| Formula | Symmetry | Case | Method | Remark | Result | experiment |
|---|---|---|---|---|---|---|
| barium platinum silicide BaPtSi$_3$ | #107 | under biaxial strain of -3% in the (001) plane | r2SCAN | - | volume 19.0 Å³/atom | - |
| manganese ruthenium selenide MnRuSe$_2$ | #115 | - | rev-vdW-DF2 | - | orbital moment of the most magnetic element 0.040 μB | - |
| BaCrV2O8 | P-3m1 | - | PBEsol | - | net magnetic moment 0.17 μB/atom | - |
| Sc$_5$Co intermetallic | #12 | under biaxial strain of -1% in the (001) plane | r2SCAN | - | volume 21.4 Å³/atom | - |
| C$_4$H$_4$O$_2$ | #4 | - | DD-RSH-CAM | - | calculated smallest direct gap 7.532 eV | - |
| calcium bismuth oxide CaBi$_2$O$_6$ | #162 | - | HLE17 | - | calculated band gap 1.42 eV | - |
| La$_4$SbP$_2$Se | #10 | - | optB88-vdW | - | density of states within about 0.2 eV of the Fermi level 0.333 states/eV per atom | - |
| CaRuC | P4/nmm | - | PBEsol | - | lowest optical phonon at the zone centre (negative if imaginary) 89.94 cm⁻¹ | - |
| ZrNb3N4 | Pm-3m | on the lattice of ZrSc3N4 | PBEsol | - | density of states within about 0.2 eV of the Fermi level 0.498 states/eV per atom | - |
| strontium cadmium nitride SrCd$_2$N$_2$ | #164 | - | vdW-DF3-opt2 | - | bulk modulus 94 GPa | - |
| KSbBr$_4$ | #12 | - | rev-vdW-DF2 | - | lowest optical phonon at the zone centre (negative if imaginary) -25.69 cm⁻¹ | - |
| BaCuSO | #47 | uniaxial strain ε = -0.75% along [001] | PBEsol | - | volume 19.7 Å³/atom | - |
| ordered Sn$_{0.8}$Ge$_{0.2}$Te | #139 | uniaxial ε_[001] = +3%, ε$_⊥$ = 0 | MS0 | - | energy relative to the unstrained cell 10.76 meV/atom; uniaxial stress, positive in tension 3.439 GPa | - |
| barium platinum silicide BaPt$_2$Si | #194 | - | HISS | - | density of states within about 0.2 eV of the Fermi level 0.408 states/eV per atom | - |
| LaIrPb$_2$ intermetallic | #63 | - | PBEsol | - | volume 26.4 Å³/atom | - |
| Ta$_3$Cu$_5$ intermetallic | #65 | in the unit cell of Ta$_3$Co$_5$ | LDA (VWN) | - | density of states within about 0.2 eV of the Fermi level 0.754 states/eV per atom | - |
| wurtzite InSb | P63mc | +2.4% uniaxial strain along [0001] | HSE06 | - | calculated band gap 0.19 eV | unstrained InSb (zinc blende, F-43m): band gap = 0.17 eV (300 K, infrared absorption) |
| Cr$_2$Ni$_2$AgAu$_3$ intermetallic | #69 | in the unit cell of Cr$_2$Pd$_2$AgAu$_3$ | LDA | - | density of states within about 0.2 eV of the Fermi level 0.814 states/eV per atom; spin polarisation near the Fermi level 74.96 %; largest spin moment on one atom 3.532 μB | - |
| AuCuGaAl intermetallic | #216 | - | PET-OMat-S (machine-learned potential) | - | volume 15.5 Å³/atom | - |
| C$_{34}$H$_{24}$Se$_2$ | #15 | - | MACE-MPA-0+D3(BJ) (machine-learned potential) | doubtful: it relaxed to a cell whose proportions differ from the given one's by over 8% | bulk modulus 14 GPa | - |
| barium zinc sulfide Ba$_2$ZnS$_3$ | #62 | - | HSE06 | - | lattice constant a 12.07 Å; lattice constant b 4.218 Å; lattice constant c 12.67 Å; density 4.491 g/cm³; mean distance to the nearest neighbour 2.631 Å; shortest distance from S to its first shell of neighbours 2.320 Å | a = 12.05, b = 4.21, c = 12.65 Å (diffraction, on the paper's own axes), density = 4.52 g/cm³ (orthorhombic, calculated from lattice parameters) |
| HfGeSi$_2$O$_8$ | #143 | - | r2SCAN | - | volume 18.6 Å³/atom | - |
| lead hafnium oxide PbHfO$_3$ | #99 | - | SevenNet-l3i5 (machine-learned potential) | - | formation energy -2.57 eV/atom | - |
| cadmium vanadium fluoride CdVF$_6$ | #225 | ferromagnetic (001) sheets with alternating magnetization | PBEsol | - | density 3.468 g/cm³; mean distance to the nearest neighbour 1.886 Å | - |
| Pd$_2$In intermetallic | #12 | - | HSE06 | - | calculated band gap 0.00 eV | - |
| Mg2HfZrSb4 | P2/m | - | PBEsol | - | formation energy -0.38 eV/atom | - |
| Fe$_7$Al intermetallic | #139 | under biaxial strain of +1.2% in the (001) plane | HSE06 | - | density of states within about 0.2 eV of the Fermi level 0.423 states/eV per atom; spin polarisation near the Fermi level -43.69 %; largest spin moment on one atom 2.876 μB | - |
| copper cobalt rhodium fluoride CuCoRhF$_6$ | #149 | ↑↑ spin arrangement | r2SCAN | - | largest spin moment on one atom 2.673 μB | - |
| Ni2SiO4 | Fd-3m | - | r2SCAN | - | mean electron effective mass 1.27 m_e | - |
| MgTe | F-43m | -3% uniaxial strain along [111] | r2SCAN | - | volume 33.3 Å³/atom | unstrained MgTe (P63mc): volume = 32.42 Å³/atom (diffraction) |
| zinc lead telluride ZnPbTe$_2$ | #123 | - | optB88-vdW | - | elastic Debye temperature 188.7 K | - |
| thallium lithium chromium hydride Tl$_2$LiCrH$_6$ | #164 | - | MS2 | - | formation energy 0.05 eV/atom | - |